## As₂MgO₆ (#162), -2.4% [112̄0] uniaxial strain
AM05 results
average volume per atom: 10.0 A^3/atom

## Al₃Ga₂Mg₃Zn (#189)
DFT-r2SCAN results
average volume per atom: 17.9 A^3/atom

## Lu₃Sb₂Se₂Y (#8)
r2SCAN+SOC results
average volume per atom: 25.4 A^3/atom

## SiSe₂ (silicon(IV) selenide) (#122)
r2SCAN+D3(BJ) results
average volume per atom: 25.5 A^3/atom
experimental value: SiSe2 (Ibam): volume = 28.28 Å³/atom (diffraction)

## ZrAuCuSn (F-43m)
MACE-MPA-0 (machine-learned potential) results
average volume per atom: 18.8 A^3/atom

## CdMgS₂SeSn (#8)
DFT-PBEsol results
average volume per atom: 21.3 A^3/atom

## Al₃Ti₂W (#10)
r2SCAN+D3(BJ) results
average volume per atom: 15.4 A^3/atom

## AsBIn₃P₃ (#8)
DFT-r2SCAN results
average volume per atom: 22.3 A^3/atom

## Sr2Mn2OS2F2 (I4/mmm)
HISS results
average volume per atom: 17.0 A^3/atom

## HPoRb (#38)
PET-MAD-S 1.6 (machine-learned potential) results
average volume per atom: 34.0 A^3/atom

## HgSiF₆ (mercuric silicofluoride) (#148)
SCAN+rVV10 results
average volume per atom: 12.0 A^3/atom

## SiO₂ (silicon(IV) oxide) (#46)
N12 results
remark: doubtful
average volume per atom: 18.2 A^3/atom
experimental value: SiO2 (P3221): volume = 13.03 Å³/atom (diffraction)

## Ag₂Au₃Cu (#12), +3% [010] uniaxial strain
DFT-r2SCAN results
average volume per atom: 16.5 A^3/atom

## Br₂Cl₄Rb₂Ti (#139)
DFT-r2SCAN results
average volume per atom: 29.6 A^3/atom

## IrMg₂Si₂ (#127)
r2SCAN+SOC results
average volume per atom: 16.1 A^3/atom

## ordered Cd₀.₇₅Zn₀.₂₅S₀.₇₅Te₀.₂₅ (#6), (010) plane strained biaxially by +1%
Stillinger-Weber (force field) results
average volume per atom: 26.0 A^3/atom

## CdSiN2 (I-42d)
DFT (LDA) results
average volume per atom: 11.5 A^3/atom

## Ge3S5Se (Cm)
optB88-vdW results
average volume per atom: 20.9 A^3/atom

## NbNi (#51)
DFT (LDA) results
average volume per atom: 13.5 A^3/atom

## Ir5RhCo4 (Amm2)
DFT-PBEsol results
average volume per atom: 12.5 A^3/atom

## CaIrSn (#129), external pressure of 4.5 GPa
DFT-HSE06 results
average volume per atom: 21.9 A^3/atom

## Rh₂Ru₄TaTi (#123)
PET-OMat-S (machine-learned potential) results
average volume per atom: 14.5 A^3/atom

## Cd₄S₆SeZn₃ (#160), external pressure of 1 GPa
DFT-PBEsol results
average volume per atom: 22.4 A^3/atom

## Al₅Rh (#123)
rMS-RPBEl results
average volume per atom: 15.7 A^3/atom